DFT results

Q: What does LDA give for Sr4P2ClBr (P2/m)?
A: The mean electronic dielectric constant ε∞ is 5.678 and the direction-averaged n(0) is 2.383.

Task: estimate the r²SCAN result for YZnSi (I41md).
Answer: density of electronic states g(E) within roughly 0.2 eV on either side of the Fermi level 0.381 states/eV per atom, ħω_p (directional average) 4.198 eV, ħω_p,ab 4.211 eV, free-carrier plasma energy in the c direction 4.172 eV, product of resistivity and electron mean free path, averaged over directions 17.05 10⁻¹⁶ Ω m² and ρ0λ within the basal plane 16.85 10⁻¹⁶ Ω m²

Q: What does r²SCAN give for beta-NiMn?
A: The density of electronic states g(E) within roughly 0.2 eV on either side of the Fermi level is 0.533 states/eV per atom, the average band velocity magnitude at EF is 4.160 10⁵ m/s, the near-EF spin polarization is -39.79 % and the maximum local spin moment is 3.879 μ_B.

Q: What does GAM give for ordered PbS0.25Se0.5Te0.25 (P-4m2)?
A: The calculated band gap is 0.65 eV.

Task: estimate the rVV10 result for Sn3GeO6 (R3).
Answer: max. Γ phonon freq. (computed cell) 579.7 cm^-1 and energy relative to the composition-weighted average of Sn2O3 and Ge2O3 in their R-3 forms 30.84 meV/atom

Q: What does r²SCAN give for ordered Hf1.5Ti0.5Pd (P4mm) (-2.4% (001) biaxial strain)?
A: The lowest Γ-point phonon frequency excluding acoustic modes (imaginary reported as negative) is 61.41 cm^-1.

Q: What does GGA-PBEsol give for V2Ti2CN (Pm) (remark: doubtful: it relaxed to a cell whose proportions differ from the given one's by over 8%)?
A: The longitudinal sound velocity vl (polycrystalline) is 8.199 km s⁻¹, the transverse sound velocity vt of the polycrystalline aggregate is 4.463 km s⁻¹ and the Debye temperature from elastic constants is 659.2 K.

Q: What does HSE12s give for Pd4AuCu (P4/mmm)?
A: The calculated band gap is 0.00 eV.

Q: What does vdW-DF give for ordered NiMo0.5W0.5Ge2Si2 (C222)?
A: The calculated band gap is 0.00 eV.

Q: What does GGA-PBEsol give for ordered Cd0.25Hg0.75Te0.75Se0.25 (Cm)?
A: The transverse sound velocity vt of the polycrystalline aggregate is 1.379 km s⁻¹ and the Debye temperature from elastic constants is 144.2 K.

Q: What does TM give for mercury telluride (HgTe) (F-43m)?
A: The calculated band gap is 0.00 eV.
When it is measured, the band gap is 0 eV (a semimetal, at an unstated temperature).

Q: What does GGA-PBEsol give for AcLaTl2Se4 (P2/m)?
A: The Debye temperature from elastic constants is 175.1 K.

Q: What does GGA-PBEsol give for Sr3TaVO8 (R3m)?
A: The lowest Γ-point phonon frequency excluding acoustic modes (imaginary reported as negative) is -135.5 cm^-1, the mean electronic dielectric constant ε∞ is 3.759, the direction-averaged n(0) is 1.939 and the birefringence Δn (ne − no) is 0.029.

Q: What does GGA-PBEsol give for Mg2CdZn3Te6 (P3m1) (+1.6% (0001) biaxial strain)?
A: The calculated band gap is 1.10 eV.

Task: estimate the PET-OMat-S (machine-learned potential) result for Cu2InGaO4 (Pmma).
Answer: arithmetic mean of the Voigt and Reuss shear moduli 42.79 GPa, VRH-averaged elastic modulus E 115.6 GPa, isotropic Poisson ratio (VRH) 0.351, longitudinal sound velocity vl (polycrystalline) 5.534 km s⁻¹, transverse sound velocity vt of the polycrystalline aggregate 2.650 km s⁻¹ and Debye temperature from elastic constants 379.3 K

Q: What does r2SCAN+D3(BJ)-ATM give for CdSnSiO5 (C2/c) (at 16 GPa)?
A: The calculated band gap is 3.71 eV.

Task: estimate the GGA-PBEsol result for Li2TlP (Fm-3m).
Answer: calculated band gap 0.00 eV

Task: estimate the PET-OMat-S (machine-learned potential) result for SnCGeSi5 (Pmm2).
Answer: E_f 0.28 eV/atom

Q: What does HSE06 give for ordered Mg0.2Zn0.8S0.2Se0.8 (R3m) (in the unit cell of CdZn4SSe4)?
A: The calculated band gap is 2.51 eV.

Q: What does GGA-PBEsol give for ordered CaMg2Te1.5S1.5 (C2/m)?
A: The bulk elastic modulus is 43 GPa.

Task: estimate the PET-OMat-S (machine-learned potential) result for CdScSe2 (P4/mmm).
Answer: average volume per atom 22.7 A^3/atom

Task: estimate the r²SCAN result for Ca2MgS3 (Immm).
Answer: harmonic mean of the directional hole effective masses 0.543 m0

Q: What does r²SCAN give for WSe4 (P4/mcc)?
A: The average volume per atom is 22.7 A^3/atom.

Task: estimate the vdW-DF2 result for ordered Hf0.5Zr0.5S1.5Te0.5 (Cm).
Answer: E_f -1.54 eV/atom